First-principles data

monoclinic Sc$_{3}$HfZr$_{2}$Ni$_{6}$ [C2/m], (001)-plane biaxial strain: -1%
functional: DFT (r2SCAN)
calculated electronic band gap: 0.00 eV

orthorhombic RbO$_{2}$Cl [Cmcm], at the lattice parameters of KO$_{2}$Cl
functional: r2SCANh
calculated direct gap E$_{g}$,dir: 4.327 eV

orthorhombic ordered Zn$_{0.5}$Cd$_{0.5}$Br$_{2}$ [P222$_{1}$]
functional: r2SCAN+D3(BJ)-ATM
⟨ε$_{∞}$⟩: 3.281
static refractive index n(0) averaged over directions: 1.811

tetragonal MoAlC [P4/nmm]
functional: DFT (PBEsol)
ΔE$_{f}$: 0.09 eV atom⁻¹

TaPt2Ni [I-4m2]
functional: DFT (LDA)
average volume per atom: 14.1 Å³ per atom

monoclinic WNb [P2$_{1}$/m]
functional: optB86b-vdW
average volume per atom: 16.7 Å³ per atom

tetragonal ordered Mg$_{0.5}$Zn$_{0.5}$Se [P$\bar{4}$m2], sheared by +2.25% between the [100] and [001] axes
functional: PBEsol+D3(BJ)
E$_{strained}$ − E$_{unstrained}$: 0.867 meV per atom
shear component of the stress tensor: 0.505 GPa

monoclinic CuAlTe$_{2}$ [Pm], pressure: 2 GPa
functional: r2SCAN+D3(BJ)
calculated electronic band gap: 0.79 eV
observed: CuAlTe2 (I-42d) at ambient pressure: band gap 2.06 eV (approximate)

monoclinic CsRbH$_{4}$N$_{2}$ [Pm], (001)-plane biaxial strain: -1.5%
functional: DFT (PBEsol)
calculated direct gap E$_{g}$,dir: 1.976 eV

anatase TiO$_{2}$ [I4$_{1}$/amd], uniaxially strained by -0.8% along [001]
functional: DFT (LDA)
E$_{strained}$ − E$_{unstrained}$: 0.237 meV per atom
axial stress under uniaxial loading (tensile positive): -0.874 GPa

tetragonal NbCoPtSi$_{2}$ [I$\bar{4}$m2]
functional: DFT (r2SCAN)
average volume per atom: 14.0 Å³ per atom

orthorhombic Sr$_{2}$CdO$_{3}$ [Imm2]
functional: SevenNet-l3i5 (machine-learned potential)
bulk modulus: 72 GPa

cubic Zn$_{2}$Si [Fm$\bar{3}$m], (001)-plane biaxial strain: +1%
functional: DFT (LDA)
average volume per atom: 15.9 Å³ per atom

L10 NiFe, uniaxially strained by -3% along [100]
functional: TPSS
remark: doubtful
E$_{strained}$ − E$_{unstrained}$: 11.49 meV per atom

trigonal In$_{2}$Ga$_{2}$As$_{3}$Sb [P3m1]
functional: DFT (LDA)
remark: without LO-TO splitting
ω$_{max}$(Γ): 253 cm-1

monoclinic Ag$_{3}$Cd$_{2}$BiO$_{6}$ [C2/m], (010)-plane biaxial strain: -2%
functional: DFT (LDA)
average volume per atom: 15.1 Å³ per atom

tetragonal NiCu$_{2}$Sn [P4/mmm]
functional: DFT (LDA)
average volume per atom: 12.8 Å³ per atom
observed: NiCu2Sn (Fm-3m): volume 13.26 Å³/atom (diffraction)

monoclinic Al$_{3}$BN$_{2}$Sb$_{2}$ [Cm]
functional: DFT (PBEsol)
frequency of the lowest Γ-point optical mode (negative values denote imaginary frequencies): 68.75 cm-1

tetragonal Sc$_{2}$Zr$_{2}$Cu [I4/mmm], at the lattice parameters of Sc$_{2}$Zr$_{2}$Ag
functional: DFT (r2SCAN)
remark: doubtful
electron-phonon resistivity at 300 K: 142.7 μΩ·cm

trigonal IrAg$_{2}$CuAl$_{4}$ [P3m1]
functional: DFT (r2SCAN)
lattice parameter a: 4.221 Å
unit-cell parameter c: 8.139 Å
calculated density: 7.660 g/cm³
mean NN distance: 2.548 Å

tetragonal MgAs$_{2}$ [I4$_{1}$22]
functional: HSE12s
elastic stiffness coefficient c$_{33}$: 90.17 GPa
elastic stiffness coefficient c$_{44}$: 27.71 GPa
ν$_{H}$: 0.286

tetragonal Cu$_{2}$InAlS$_{4}$ [I$\bar{4}$2m]
functional: r2SCAN+rVV10
average volume per atom: 19.5 Å³ per atom

Ta2NbWRu2 [Cmmm], -1.5% [001] uniaxial strain
functional: DFT (r2SCAN)
maximum distance from Ru to its first-shell neighbors: 3.231 Å
mean ε$_{trans}$: 0.489 %

monoclinic Zr$_{2}$PbGeS$_{6}$Se$_{2}$ [Cm]
functional: rVV10
average volume per atom: 24.3 Å³ per atom